formula  space group  system  method  remark  ΔHf [eV per atom]  experiment
MgZn5O6  P3m1  -  r²SCAN  doubtful: it includes the strain energy of another functional's geometry  -1.83  -
hafnium oxide  Pbca, #61  -  SevenNet-l3i5+D3(BJ) (machine-learned potential)  -  -3.62  HfO2 (phase not stated): formation enthalpy -271.1 kcal/mol, or -3.919 eV/atom (298 K)
mackinawite (iron(II) sulfide)  -  isolated sheet, thickness 1 layer  r2SCAN+rVV10  doubtful: it includes the strain energy of another functional's geometry  -0.27  -
BiSbSe₃  R3m, #160  isolated sheet, thickness 1 layer  MACE-MPA-0 (machine-learned potential)  doubtful: it includes the strain energy of another functional's geometry  -0.34  -
BaSrH₃NO₆  P6̄, #174  -  GGA-PBE  -  -1.56  -
ordered PtPd₃Si₀.₅Ge₃.₅  Cm, #8  -  GGA-PBEsol  -  -0.54  -
ordered Mg₀.₂Zn₀.₄Cd₀.₄O  Cm, #8  -  GGA-PBE  doubtful: it includes the strain energy of another functional's geometry  -1.46  -
Mo₃Se₂STe₃  -  isolated sheet  GGA-PBEsol  -  -0.51  -
B₂CTe  P3m1, #156  -  PBE+rVV10L  doubtful: it includes the strain energy of another functional's geometry  0.78  -
Ru2Cl3Br3  Amm2  -  DFT-LDA  doubtful: it includes the strain energy of another functional's geometry  -0.66  -
TiMoN  I4̄m2, #119  -  MACE-MPA-0 (machine-learned potential)  -  -0.86  -
Y₄P₂Se₃  P6̄m2, #187  -  DFT-LDA  -  -1.40  -
3R-MoSSe  -  -  DFT-LDA  doubtful: it includes the strain energy of another functional's geometry  -0.90  -
Ti₃Mo₃C₄Si₂  P3m1, #156  -  PET-OMAD-S (machine-learned potential)  -  -0.56  -
nickel bromide  R3̄m, #166  -  rVV10  -  -0.67  formation enthalpy -212.1 kJ/mol, or -0.7328 eV/atom (298 K)
ordered GaSe₀.₅S₀.₅  R3m, #160  -  MACE-MPA-0+D3(BJ) (machine-learned potential)  -  -0.66  -